First-principles data

At the HSE level, zircon-type ScVO4 (I41/amd) shows a bulk modulus B_0 of 162 GPa. Experimentally, ScVO4 (I41/amd) has a bulk modulus of 178 GPa (zircon, 300 K, high-pressure powder XRD).
At the HSE level, a neutral vacancy on the sulfur sublattice (VS) (next to 6 Sr) in Ba1 S4 Sr3 (P4/mmm) (supercell of 32 atoms) shows a calculated largest energy gap near the Fermi level of 2.472 eV, a calculated HOMO-LUMO energy gap ΔE_HL of 0.533 eV, a total spin magnetic moment of the cell of 0.000 μ_B and a maximum site-projected spin moment of 0.000 μ_B.
According to r²SCAN+rVV10, the (001) facet of Cr2 Pt4 Rh3 (C2/m) (t_film = 22.9 Å) (remark: not the ground state; doubtful) has an average DOS within approximately ±0.2 eV of the Fermi level of 1.067 states/eV per atom, a spin polarization near the Fermi level of 34.57 % and a maximum site-projected spin moment of 3.211 μ_B.
According to GGA-PBEsol, Tl2CrFI3 (Immm) has a magnetic moment of 0.57 μB per atom.
According to r²SCAN, a neutral vacancy on the aluminum sublattice (VAl) (site 2 of 2) in Al2 As1 Ga6 Sb7 (P3m1) (48-atom simulation cell, with respect to the elemental phases) has an E_form of 2.57 eV.
At the r²SCAN level, a (100) film of TiGeO4 (about 9 Å thick (on the ordered crystal's own axes), with Hf for the outermost Ti) shows an ionization potential of 6.59 eV.
At the HSE level, Ag2 Si1 Te3 (Cmc21) shows a calculated direct band gap of 1.358 eV and a hole effective mass (harmonic mean over directions) of 0.526 mₑ.
At the r²SCAN level, the (11-20) facet of Ge1 Mn1 Pt1 (P-6m2) (t_film = 6.4 Å) shows a γ_surf of 1.26 J m-2.
According to r²SCAN, a silicon-for-gallium substitution (SiGa) (site 1 of 7) in Ga7 P2 Sb5 (Cm) (on 1 of 21 sublattice sites) has a lattice parameter a of 7.303 angstrom, a length of lattice vector b of 4.216 angstrom, a unit cell dimension c of 24.09 angstrom, an average nearest-neighbor distance at the 4-coordinate dopant site of 2.506 angstrom and a relative change in volume per atom of 0.117 %.
According to GGA-PBEsol, Al2 O7 Rb2 Sb2 (P-3m1) has an atomic volume of 18.1 Å³ per atom.
At the vdW-DF2 level, a neutral vacancy on the scandium sublattice (VSc) (next to 3 As, 2 Ge and 10 Sc) in As3 Ge3 Sc10 (P-62m) (supercell of 32 atoms) shows an average DOS within approximately ±0.4 eV of the Fermi level of 0.787 states/eV per atom.
At the BEEF-vdW level, a neutral vacancy on the titanium sublattice (VTi) in Ba1 O6 Pb1 Ti2 (Amm2) (30-atom simulation cell, with respect to the elemental phases) (remark: doubtful: it includes the strain energy of another functional's geometry) shows an E_form of 13.08 eV.
At the HSE level, a neutral vacancy on the rhodium sublattice (VRh) (11-fold site) in Al4 Rh3 (R-3m) (supercell of 28 atoms, under rhodium-rich conditions) (remark: doubtful: it includes the strain energy of another functional's geometry) shows an E_form of 2.38 eV.
According to HSE06@PBE, Mo1 S7 Se1 W3 (Pm) has a calculated band gap of 1.41 eV.
At the MS0 level, the neutral lead self-interstitial (Pb_i) in Cl2 Pb1 (Fm-3m) (supercell of 24 atoms, under lead-rich conditions) (remark: doubtful: it includes the strain energy of another functional's geometry) shows an E_form of 2.81 eV.
At the r²SCAN+rVV10 level, a zinc-for-cadmium substitution (ZnCd) (site 1 of 2) in Cd1 Mg1 Te2 (Cm) (on 1 of 12 sublattice sites) (remark: doubtful: it includes the strain energy of another functional's geometry) shows a ΔE_sub of 0.06 eV.
At the HSE level, a neutral Ru vacancy (site 3 of 5) in Ru5Rh4Pt (Pm) (40-atom cell) shows an average DOS within approximately ±0.4 eV of the Fermi level of 0.893 states/eV per atom.
At the HSE03 level, the (010) facet of Hg1 Mg1 Se2 (Cm) (t_film = 6.4 Å) shows an electron affinity (EA) of 3.93 eV.
At the r²SCAN+SOC level, a neutral vacancy on the germanium sublattice (VGe) (site 2 of 5) in Ge13 Si1 (R3) (supercell of 42 atoms, under silicon-rich conditions) (remark: doubtful: it includes the strain energy of another functional's geometry) shows an E_form of 2.94 eV.
According to r²SCAN, a neutral N vacancy in Ac2NOCl (P3m1) (30-atom cell, from the pure elements) has an E_form of 3.73 eV.
According to GGA-PBEsol, the (010) facet of Be1 Te2 Zn1 (Cm) (t_film = 4.1 Å) has a γ_surf of 0.33 J m-2.
According to r²SCAN+D3(BJ), Br4 I4 La3 Sc1 (Cm) has an average DOS within approximately ±0.4 eV of the Fermi level of 0.685 states/eV per atom, a Voigt–Reuss–Hill shear modulus of 8.20 GPa, a VRH-averaged elastic modulus E of 20.88 GPa, an energy relative to the composition-weighted average of ScIBr and LaIBr in their P21/m forms of 8.335 meV per atom and an isotropic Poisson ratio (VRH) of 0.273.
According to GGA-PBEsol, the (101) facet of Al3 Fe2 Mn1 (P4/mmm) (t_film = 8.1 Å) has a γ_surf of 2.55 J m-2.
At the BLYP level, a neutral In interstitial in Mg3Rh3In (R-3m) (28-atom cell) shows an average DOS within approximately ±0.4 eV of the Fermi level of 0.279 states/eV per atom.
According to HSE, a rubidium-for-cesium substitution (RbCs) in Ca1 Cd2 Cs2 Te4 (P-1) (on 1 of 8 sublattice sites) has a ΔE_sub of 0.14 eV.
According to SevenNet-0+D3(BJ) (machine-learned potential), a neutral Ga-on-Sb antisite (site 3 of 5) in In3GaAlSb5 (Imm2) (30-atom cell, from the pure elements) has an E_form of 0.68 eV.
According to PET-OMAD-S (machine-learned potential), Cd3 S1 Se1 Te1 (P63mc) (remark: without LO-TO splitting) has a maximum zone-center phonon frequency (no LO-TO splitting) of 275 cm^-1.
At the LDA level, a strontium-for-calcium substitution (SrCa) in Bi2 Ca1 Pd4 (P42/mnm) (on 1 of 4 sublattice sites) shows an average DOS within approximately ±0.4 eV of the Fermi level of 0.545 states/eV per atom.
At the HSE level, the (010) surface of Te (P212121) (4.2 Å film) shows a calculated band gap of 0.92 eV. Experiment gives bulk Te (trigonal) a band gap of 0.33 eV (300 K, direct).
According to r²SCAN+D3(BJ)-ATM+SOC, a neutral vacancy on the barium sublattice (VBa) (next to 5 Ag and 2 Ga) in Ag3 Ba4 Ga1 (Pmm2) (supercell of 32 atoms) has an average DOS within approximately ±0.4 eV of the Fermi level of 0.773 states/eV per atom.
According to r²SCAN+D3(BJ), a neutral copper interstitial (Cu_i) in Cd2 O6 Sn3 Zn1 (Cm) (supercell of 24 atoms) has a calculated largest energy gap near the Fermi level of 0.407 eV and a calculated HOMO-LUMO energy gap ΔE_HL of 0.000 eV.
At the HISS+SOC level, a cobalt-for-ruthenium substitution (CoRu) in Al6 Ru1 (Cmcm) (on 1 of 4 sublattice sites) shows an average DOS within approximately ±0.4 eV of the Fermi level of 0.222 states/eV per atom.